{"compound": "GeO2 (germanium dioxide)", "space_group": "Pnma, no. 62", "method": "DFT (PBEsol)", "calculated lowest direct band-gap energy E_dir [eV]": 2.524, "lab value": "GeO2 (rutile, P42/mnm): band gap 4.6 eV"}
{"compound": "BeZn2CdSe4", "space_group": "P-42m, no. 111", "method": "r2SCAN meta-GGA", "calculated lowest direct band-gap energy E_dir [eV]": 1.970}
{"compound": "YPd", "space_group": "Cmcm, no. 63", "system": "+1.2% uniaxial deformation along [010]", "method": "MACE-MPA-0 (machine-learned potential)", "strain energy [meV atom⁻¹]": 0.729, "uniaxial stress (tension positive) [GPa]": 0.848}
{"compound": "Ta2WVC4", "space_group": "Pmm2, no. 25", "method": "DFT (PBEsol)", "density of electronic states g(E) within roughly 0.2 eV on either side of the Fermi level [states/eV per atom]": 0.774, "isotropic shear modulus μ (Hill approximation) [GPa]": 167.2, "VRH Young's modulus [GPa]": 428.0, "VRH Poisson's ratio": 0.280, "longitudinal sound speed in the polycrystalline material [km/s]": 6.559, "transverse acoustic velocity v_T in polycrystalline form [km/s]": 3.624}
{"compound": "BaPbMo2O6", "space_group": "Fm-3m, no. 225", "method": "DFT (PBEsol)", "remark": "doubtful: the cell and its end members may not have kept one structure", "mixing energy relative to BaMoO3 and PbMoO3 in the Pm-3m structure [meV atom⁻¹]": -0.588}
{"compound": "Pd3CuIn2", "space_group": "P4/mmm, no. 123", "method": "HSE06 hybrid DFT", "calculated bandgap energy [eV]": 0.00}
{"compound": "SbTeO", "space_group": "I4/mmm, no. 139", "method": "r2SCAN meta-GGA", "ρ [g/cc]": 6.621, "nearest-neighbor distance averaged over all atoms [Å]": 2.455, "a-axis lattice constant [Å]": 3.970, "c-axis lattice parameter [Å]": 16.89, "Te-site bond distance averaged over the first neighbor shell [Å]": 2.739}
{"compound": "CsLi2RhCl6", "space_group": "R-3", "method": "r2SCAN meta-GGA", "ρ [g/cc]": 2.788, "nearest-neighbor distance averaged over all atoms [Å]": 2.500, "a-axis lattice constant [Å]": 6.248, "c-axis lattice parameter [Å]": 24.43, "⟨d_NN⟩ (Li site, 6-fold coordination) [Å]": 2.546}
{"compound": "HfTaMg2", "space_group": "P4/mmm, no. 123", "method": "DFT (PBEsol)", "cell volume per atom [Å³ per atom]": 19.6}
{"compound": "GeNb3C3Sn", "space_group": "Pmm2, no. 25", "system": "under biaxial strain of +0.5% in the (001) plane", "method": "rVV10", "density of electronic states g(E) within roughly 0.2 eV on either side of the Fermi level [states/eV per atom]": 0.501, "strain energy [meV atom⁻¹]": 0.294, "⟨σ_∥⟩ (tension positive) [GPa]": 0.608}
{"compound": "frankdicksonite (barium fluoride)", "system": "under biaxial strain of +0.8% in the (110) plane", "method": "optB88-vdW", "cell volume per atom [Å³ per atom]": 19.9, "lab value": "unstrained BaF2 (Fm-3m): volume 19.86 Å³/atom (diffraction)"}
{"compound": "Cs2Y2S3Te", "space_group": "P3m1, no. 156", "method": "DFT (PBEsol)", "harmonic mean of the directional hole effective masses [m₀]": 0.439, "isotropic shear modulus μ (Hill approximation) [GPa]": 24.12, "VRH Young's modulus [GPa]": 60.49, "C11 [GPa]": 71.38, "C12 [GPa]": 24.83}
{"compound": "scheelite-type lutetium orthovanadate", "system": "strained +1.5% in shear between [100] and [001]", "method": "PET-OMat-S (machine-learned potential)", "strain energy [meV atom⁻¹]": 0.414, "shearing stress [GPa]": 0.786}
{"compound": "Ni3Si (trinickel silicide)", "space_group": "Pm-3m, no. 221", "method": "DFT-LDA", "remark": "without LO-TO splitting", "highest-frequency Γ mode without LO–TO splitting [cm^-1]": 345}
{"compound": "BiSeBr", "space_group": "P21/m", "system": "on the lattice of BiTeBr", "method": "HSE06+D3", "calculated lowest direct band-gap energy E_dir [eV]": 2.384, "lab value": "BiSeBr (Pnma): smallest direct gap 1.54 eV (film, room-temperature photoluminescence peak)"}
{"compound": "ScInSSe", "space_group": "R3m, no. 160", "method": "HISS", "calculated bandgap energy [eV]": 0.71}